DFT results

zinc-blende BP (F-43m), -2.4% uniaxial strain along [001] / DFT (PBEsol) / cell volume per atom: 11.4 Å3/atom; vs measured: unstrained BP (F-43m): volume 11.77 Å³/atom (diffraction)
NbSi3C4 (Cm) / GFN1-xTB (tight binding) / cell volume per atom: 11.9 Å3/atom
ordered HgSe0.25S0.75 (P-43m, cubic) / DFT-LDA / cell volume per atom: 25.0 Å3/atom
intermetallic Y3Ru2In (P4/mmm, tetragonal) / PET-MAD-S 1.6 (machine-learned potential) / cell volume per atom: 21.7 Å3/atom
Nb3TiCN2 (Immm, orthorhombic) / MACE-MPA-0 (machine-learned potential) / cell volume per atom: 11.9 Å3/atom
ordered Ge0.5Si4.5C (Pmm2, orthorhombic) / HSE06 hybrid DFT / cell volume per atom: 16.5 Å3/atom
GeO2 (Pa-3, cubic) / WC / cell volume per atom: 8.9 Å3/atom; vs measured: GeO2 (P42/mnm): volume 9.23 Å³/atom (diffraction)
GeSi2 (P-3m1), at 1.5 GPa / GFN1-xTB (tight binding) / cell volume per atom: 22.4 Å3/atom
Rb2ZrClI4Br (I4mm, tetragonal) / PET-MAD-S 1.6 (machine-learned potential) / cell volume per atom: 39.9 Å3/atom
Pb2BiSbSe5 (Cm, monoclinic) / HISS / cell volume per atom: 31.0 Å3/atom
platinum boride (Pt2B) (P6_3/mmc, hexagonal), (0001) in-plane biaxial strain of +2.25% / DFT (PBEsol) / cell volume per atom: 12.9 Å3/atom
NiZnSn2O6 (R3) / r2SCAN meta-GGA / cell volume per atom: 11.2 Å3/atom
Cs2SnCl4Br2 (C2/m) / vdW-DF2 / cell volume per atom: 34.5 Å3/atom
CGe2Si5 (P3m1) / MACE-MPA-0 (machine-learned potential) / cell volume per atom: 18.8 Å3/atom
Ca2SiGeO6 (Fm-3m, cubic) / DFT (PBEsol) / cell volume per atom: 9.7 Å3/atom
intermetallic SrCa3Ag6Al2 (R3m, rhombohedral) / PET-MAD-S 1.6 (machine-learned potential) / cell volume per atom: 22.3 Å3/atom
intermetallic SnAuAgIn (I-4m2, tetragonal) / r2SCAN+rVV10 / cell volume per atom: 20.5 Å3/atom
K2OsZnC6N6 (Fm-3m, cubic) / DFT (PBEsol) / cell volume per atom: 18.3 Å3/atom
GaSeCl (P2_1/m, monoclinic) / HSE06+D3 / cell volume per atom: 27.9 Å3/atom
RbMgP3O6 (R3, rhombohedral) / DFT-LDA / cell volume per atom: 15.4 Å3/atom
Na2MgGeTe4 (I-42m) / TM / cell volume per atom: 28.4 Å3/atom
wurtzite GaAs (P63mc), -1.5% biaxial strain in the (11-20) plane / PET-OMAD-S (machine-learned potential) / cell volume per atom: 22.3 Å3/atom; vs measured: unstrained GaAs (F-43m): volume 22.59 Å³/atom (diffraction)
intermetallic TiNiAg (I4mm, tetragonal) / SCAN+rVV10 / cell volume per atom: 14.2 Å3/atom
GaAlBAs3 (P3m1, trigonal), (0001) in-plane biaxial strain of +3% / SevenNet-0 (machine-learned potential) / cell volume per atom: 20.9 Å3/atom